Calculated properties

ordered In0.5Ga0.5Sb (F-43m)
functional: PET-OMAD-S+D3(BJ) (machine-learned potential)
longitudinal wave velocity of the polycrystalline aggregate: 3.708 km s⁻¹
isotropic aggregate VS: 1.990 km s⁻¹
θD from the mean sound velocity: 212.0 K

B2 RbI
functional: PET-OMAD-S (machine-learned potential)
longitudinal wave velocity of the polycrystalline aggregate: 2.294 km s⁻¹
isotropic aggregate VS: 1.288 km s⁻¹
θD from the mean sound velocity: 123.5 K
experiment: RbI (Fm-3m): longitudinal speed of sound 2.25 km/s (at 298 K), transverse speed of sound 1.2 km/s (at 298 K), Debye temperature 103 K (from elastic constants)

NaScPd6O8 (Pm-3)
functional: SevenNet-l3i5 (machine-learned potential)
longitudinal wave velocity of the polycrystalline aggregate: 5.152 km s⁻¹
isotropic aggregate VS: 2.105 km s⁻¹
θD from the mean sound velocity: 308.8 K

C15 ScFe2
functional: PET-OMat-S (machine-learned potential)
longitudinal wave velocity of the polycrystalline aggregate: 5.337 km s⁻¹
isotropic aggregate VS: 3.257 km s⁻¹
θD from the mean sound velocity: 444.1 K